Computed values

Crystal, Space group, Functional, Calculated band gap [eV], lab value
B2 PtAl, Pm-3m, sX-LDA, 0.00, "PtAl (P213): band gap 0 eV (a metal, no gap)"
Y4ScAs5, I4/m, r2SCAN+SOC, 0.00, -